DFT results

Crystal & Space group & Case & observed & Method & Remark & Result \\
\hline
omega-phase Ti & - & - & bulk modulus 111 GPa (polycrystal, resonant ultrasound) & spline MEAM (force field) & - & bulk modulus K 111 GPa \\
rhombohedral ordered In$_{0.5}$Al$_{0.5}$Sb & R3m, rhombohedral & - & - & vdW-DF & - & volume per atom 35 A^3/atom \\
orthorhombic MnLi$_2$SiO$_4$ & Fmm2, orthorhombic & biaxial ε$_∥$ = -0.5%, (100) plane & - & GGA-PBEsol & - & net magnetic moment μ 0.0 μB per atom \\
monoclinic ordered Ba$_{0.5}$Sr$_{0.5}$TiO$_3$ & Cm, monoclinic & biaxial ε$_∥$ = +2%, (001) plane & - & GGA-PBEsol & - & wavenumber of the lowest-lying optical phonon at the Brillouin zone centre (negative if imaginary) 86.79 cm⁻¹ \\
trigonal AlTi$_2$Hf$_2$N$_3$ & P$\bar{3}$m1, trigonal & biaxial ε$_∥$ = -0.75%, (0001) plane & - & GGA-PBEsol & - & volume per atom 12 A^3/atom \\
orthorhombic AlGa$_2$NP$_2$ & Imm2, orthorhombic & - & - & r²SCAN+rVV10 & - & volume per atom 17 A^3/atom \\
monoclinic Zn$_3$Hg$_2$CdO$_6$ & Cm, monoclinic & biaxial ε$_∥$ = -1.5%, (100) plane & - & PET-OMat-S (machine-learned potential) & - & strain energy 2.229 meV atom⁻¹; direction-averaged in-plane stress σ$_{ip}$ (positive for tension) -1.576 GPa \\
cubic ordered CuI$_{0.25}$Cl$_{0.75}$ & P$\bar{4}$3m, cubic & biaxial ε$_∥$ = -1%, (111) plane & - & r²SCAN & - & direction-averaged hole mass m$_h$ (harmonic mean) 0.843 m_e; strain energy 1.105 meV atom⁻¹; direction-averaged in-plane stress σ$_{ip}$ (positive for tension) -0.704 GPa \\
orthorhombic SnLaLiP$_2$ & Pmmm, orthorhombic & lattice parameters set to LiLaPbP$_2$ values & - & GGA-PBEsol & - & ⟨d$_{NN}$⟩ 2.693 Å; mean bond length between the Sn site and its 8 nearest neighbours 2.894 Å \\
monoclinic NiPt$_2$Pd$_3$Ge$_3$ & Pm, monoclinic & - & - & MACE-MPA-0 (machine-learned potential) & - & formation enthalpy -0.5 eV per atom \\
orthorhombic Al$_2$CuIr & Cmme, orthorhombic & biaxial ε$_∥$ = +1.2%, (010) plane & Al2CuIr (Cmme): a = 5.065 Å (X-ray powder diffraction, on the paper's own axes) & GGA-PBEsol & - & a 5.127 Å; lattice constant b 7.990 Å; length of lattice vector c 5.263 Å; mass density 9.541 g/cm^3; ⟨d$_{NN}$⟩ 2.550 Å; minimum distance from Ir to its nearest neighbors 2.559 Å \\
tetragonal BiNaS$_2$ & I4$_1$/amd, tetragonal & biaxial ε$_∥$ = +3%, (001) plane & - & rVV10 & - & m$_e$* 0.16 m_e \\
monoclinic Fe$_3$Ca$_2$O$_5$ & C2/m, monoclinic & - & - & PBE+U & - & a 5.126 Å; lattice constant b 19.23 Å; length of lattice vector c 3.199 Å; lattice angle β of the conventional cell 128.2 deg \\
ordered Ge$_{0.5}$Sn$_{0.5}$O & - & nanosheet & - & GGA-PBE & - & calculated minimum direct energy gap 2.887 eV \\
Sc3GaN4 & C2/m & at 6 GPa & - & GGA-PBE & - & volume per atom 11 A^3/atom \\
AlYO3 & P3m1 & - & - & GGA-PBE & - & calculated minimum direct energy gap 2.891 eV \\
monoclinic ordered Zr$_{0.5}$Ti$_{0.5}$Si & P2$_1$/m, monoclinic & - & - & GGA-PBEsol & - & density of states within about 0.2 eV of the Fermi energy 0.309 states/eV per atom \\
LaYAl2O6 & I-42m & -3.6% uniaxial strain along [100], other dimensions held & - & HSE06@PBE & - & calculated band gap 5.3 eV \\
tetragonal CrCu$_2$F$_6$ & P4$_2$/mnm, tetragonal & - & - & r²SCAN & - & calculated lowest unoccupied minus highest occupied band energy on the Brillouin-zone sampling grid (can exceed the band gap, 0 if smaller than 0.1 eV) 0.00 eV \\
ZrSSe & - & sheet & - & GGA-PBE & - & formation enthalpy -1.5 eV per atom \\
rhombohedral Sb & R$\bar{3}$m, rhombohedral & biaxial ε$_∥$ = +2%, (0001) plane & unstrained Sb (R-3m): highest zone-centre phonon 155.8 cm⁻¹ (single crystal, 7 K, femtosecond pump-probe reflectivity) & GGA-PBE & without LO-TO splitting & highest phonon wavenumber at q = 0 (without LO–TO splitting) 137 cm⁻¹ \\
trigonal BiSn$_2$Cu$_7$Ag$_2$ & P3m1, trigonal & - & - & DFT-LDA & - & calculated band gap 0.0 eV \\
Bi2FeNiO6 & R3 & +0.75% uniaxial strain along [0001] & - & GGA-PBEsol & - & calculated band gap 0.0 eV \\
NaLaS2 & I41/amd & started as Fdd2 & - & GGA-PBEsol & - & formation enthalpy -1.9 eV per atom \\
tetragonal ordered NaTa$_{0.5}$Nb$_{0.5}$O$_3$ & P4/mmm, tetragonal & biaxial ε$_∥$ = -1.5%, (001) plane & - & GGA-PBEsol & - & out-of-plane strain ε$_⊥$ for the (001) orientation 0.503 % \\
trigonal AlGaInP$_3$ & P3m1, trigonal & - & - & GGA-PBEsol & - & calculated minimum direct energy gap 1.064 eV \\
monoclinic NiLiO$_2$ & C2/m, monoclinic & biaxial ε$_∥$ = +1.5%, (100) plane & - & MACE-MPA-0 (machine-learned potential) & - & strain energy 2.977 meV atom⁻¹; direction-averaged in-plane stress σ$_{ip}$ (positive for tension) 3.534 GPa \\
tetragonal ordered SnSr$_{0.5}$Ca$_{0.5}$Hf$_2$O$_6$ & I4/mmm, tetragonal & lattice parameters set to Sn$_2$SrCaTi$_4$O$_{12}$ values & - & r²SCAN & - & calculated band gap 3.4 eV \\
orthorhombic Ga$_2$AsCl & Pmn2$_1$, orthorhombic & - & - & PET-MAD-S 1.6 (machine-learned potential) & without LO-TO splitting & highest phonon wavenumber at q = 0 (without LO–TO splitting) 297 cm⁻¹ \\
tetragonal InMg & P4/mmm, tetragonal & biaxial ε$_∥$ = +2%, (110) plane & - & GGA-PBE & - & out-of-plane strain ε$_⊥$ for the (110) orientation -1.107 % \\
HfNI & - & nanosheet, in-plane ε$_{xx}$ = ε$_{yy}$ = +2% & - & optB88-vdW & - & VBM depth below vacuum 5.5 eV \\
SnTiS$_4$ & - & nanosheet, lattice parameters set to TiSnSe$_4$ values & - & HSE & - & calculated band gap 0.9 eV \\